- monoclinic Hg3AsClI2 (Pm, monoclinic): r2SCAN meta-GGA (remark: without LO-TO splitting) top zone-centre optical mode 222 cm-1
- Bi2OS2 (P4/nmm), -1.5% biaxial strain in the (110) plane: HLE17 calculated energy band gap 1.34 eV [measured: Bi2OS2 (P4/nmm): optical gap 0.99 eV (from a Tauc plot that assumes a direct transition, at an unstated temperature, by diffuse reflectance, on a powder)]
- MgAg2SnTe4 (I-4), -2.4% uniaxial strain along [100]: MACE-MPA-0 (machine-learned potential) average volume per atom 34.5 A^3/atom
- In2Ga2PAs3 (P3m1): r2SCAN meta-GGA average volume per atom 24.9 A^3/atom
- tetragonal CoGa2Se4 (I-42m, tetragonal), -1.5% equibiaxial strain in (001): r2SCAN meta-GGA highest phonon frequency at q = 0 for the cell used in the calculation 295.0 cm-1, largest local magnetic moment (spin contribution) 2.379 Bohr magnetons, E_strain 2.861 meV per atom, average in-plane normal stress (+ tensile, − compressive) -1.314 GPa
- monoclinic ordered Sc0.5Al0.5N (C2/m, monoclinic): mBEEF formation energy per atom -1.63 eV/atom
- MgTa2O6 (C2/m): HLE16 direction-averaged optical dielectric constant 3.812, directionally averaged long-wavelength refractive index 1.952 [measured: MgTa2O6 (P42/mnm): refractive index 2.07 (in the basal plane, direct focusing in a polarizing microscope)]
- monoclinic Sn3Si4Ge2C3 (Cm, monoclinic): SevenNet-l3i5 (machine-learned potential) average volume per atom 18.3 A^3/atom
- tetragonal Pb2ScNbO6 (P4/mmm, tetragonal): LDA+SOC (remark: doubtful) me* 0.43 m_e
- orthorhombic PtSi (Cmcm, orthorhombic): r2SCAN meta-GGA average volume per atom 16.1 A^3/atom [measured: PtSi (Pnma): volume 14.95 Å³/atom (diffraction)]
- RbHgBiCl6 (P312): LAK (remark: doubtful) hole effective mass (harmonic mean over directions) 8.217 m_e
- Co2SnGe2 (P-3m1): vdW-DF-C09 DOS within ~0.2 eV of EF 0.626 states/eV per atom